Calculated properties

At the PBE level, Ga3PAs2 (P3m1, #156) (under biaxial strain of +0.75% in the (0001) plane) shows a computed Eg of 0.5 eV.
At the PW91 level, Li2PtF6 (P42/mnm) (+3% biaxial strain in the (001) plane) shows a computed Eg of 2.5 eV.
At the r2SCAN level, Y4LaN5 (R-3m, #166) (under biaxial strain of +1% in the (0001) plane) shows a computed Eg of 0.5 eV.
At the HSEsol level, Sn2ZrHfO8 (Pm, #6) shows a computed Eg of 4.3 eV.
According to LDA, Ni5Co3Si8 (Pm, #6) ([001] axis strained uniaxially by +2%) has a computed Eg of 0.0 eV.
At the optB88-vdW level, cubic BaTiO3 (Pm-3m) shows a computed Eg of 1.7 eV. As measured, BaTiO3 (Pm-3m) has a band gap of 3.41 eV (thermal gap from high-temperature equilibrium conductivity (above 600 C), conductivity minimum vs PO2).
According to HSE06@PBE, β-InSe (P63/mmc) has a computed Eg of 1.0 eV. In experiments on it, the band gap is 1.34 eV (12 K, photoluminescence).
At the GW (G0W0@PBE) level, CoAsP (P2_1, #4) (under biaxial strain of -3.6% in the (001) plane) shows a computed Eg of 0.8 eV.
At the PBE0@PBE level, KTaO3 (Pm-3m) shows a computed Eg of 4.6 eV. In experiments on it, the band gap is 3.5 eV (powder, diffuse reflectance).
At the PBE level, AlGa3N4 (R-3m, #166) (under biaxial strain of +0.75% in the (0001) plane) shows a computed Eg of 1.0 eV. In experiments on Al0.25Ga0.75N (alloy, amorphous), the optical gap is 4.1 eV (film, from transmission cutoff near 300 nm, UV-visible transmission).
At the optB88-vdW level, a sheet of Sn2SSe (remark: doubtful: the k-points may have missed a band edge, or a crossing of bands) shows a computed Eg of 1.1 eV.
According to HSE06@PBE, K6ZnSe4 (P63mc) (at 1.5 GPa) has a computed Eg of 2.6 eV.
At the PBE level, SnInLa4Si4 (P4/m, #83) (P = 6 GPa) shows a computed Eg of 0.0 eV.
According to HSE06@PBE, cubic rubidium hexabromostannate (under biaxial strain of -0.5% in the (110) plane) has a computed Eg of 2.3 eV.
At the optB88-vdW level, NbO2 (I41/amd) shows a computed Eg of 0.0 eV. In the lab, NbO2 (I41/a) shows a band gap of 0.88 eV.
According to PBE, NbVO4 (Cmmm) (+2.25% biaxial strain in the (001) plane) (remark: not the ground state) has a computed Eg of 0.0 eV.
According to PBE0, GaInPAs (Pmm2, #25) ([010] axis strained uniaxially by +1.2%) has a computed Eg of 1.5 eV.
At the PBEsol level, Sr2ZrSnO6 (Fm-3m) shows a computed Eg of 4.2 eV.
According to PBEsol, Hf3Si3N8 (R3) (on the lattice of Ge3Si3N8) has a computed Eg of 2.0 eV.
At the PBE level, HgCdTe2 (P3m1, #156) (under biaxial strain of -1% in the (0001) plane) shows a computed Eg of 0.0 eV.
At the LDA level, Ba2Ru2N3F3 (Fmm2) (+0.8% uniaxial strain along [100]) shows a computed Eg of 0.0 eV.
According to PBEsol, normal spinel copper(II) gallate has a computed Eg of 0.0 eV. Experimentally, CuGa2O4 (amorphous) has an optical gap of 3.59 eV (film, as-deposited by RF sputtering, not crystallized, Tauc plot).
According to PBE, Mo3VTe8 (P-6m2) (+3% biaxial strain in the (0001) plane) has a computed Eg of 0.0 eV.
According to PBEsol+SOC, indium monosulfide (Fm-3m, #225) has a computed Eg of 0.0 eV. In experiments on InS (Pnnm), the band gap is 1.9 eV (single crystal, 300 K, optical measurements).
At the LDA level, Zn2NCl (P3m1, #156) (under biaxial strain of +1% in the (0001) plane) shows a computed Eg of 0.0 eV. As measured, unstrained Zn2NCl (Pna21) has a band gap of 3.21 eV.
According to HSE06, a sheet of SnO has a computed Eg of 3.2 eV.
At the PBEsol level, TiSnPb2O6 (P4mm, #99) shows a computed Eg of 1.7 eV.
According to r2SCAN, IrTa3Si4 (Pm, #6) has a computed Eg of 0.0 eV.
According to GW (G0W0@PBE), beta-NaS (P63/mmc) (-0.5% uniaxial strain along [0001]) has a computed Eg of 2.9 eV.
According to PBE+D3(BJ), Si3C2Ge (Pmm2, #25) (under biaxial strain of +0.8% in the (010) plane) has a computed Eg of 0.0 eV.
According to HSE06@PBE, PbCa3F8 (Cmmm, #65) has a computed Eg of 6.5 eV.
At the HSE06@PBE level, ReCa2LiO6 (Fm-3m, #225) shows a computed Eg of 3.3 eV.